Computed values

ordered RuGe0.5Si0.5 (P21, no. 4), +1.5% biaxial strain in the (001) plane, other dimensions held by r2SCAN+rVV10 → calculated minimum direct energy gap 0.316 eV [experimental value: unstrained RuGe0.5Si0.5 (alloy, P213): band gap 0.2 eV (electrical transport)]
Cd2ZnSSe2 (Cm), +1% biaxial strain in the (100) plane by DFT-LDA → calculated minimum direct energy gap 0.522 eV
MgO (Fm-3m, no. 225) by HSE06@PBE → calculated minimum direct energy gap 6.630 eV [experimental value: band gap 7.8 eV (magnesia)]
MgCd2Zn3Se6 (P31m, no. 157), +2.4% uniaxial strain along [1-100] by PBE+U → calculated minimum direct energy gap 1.368 eV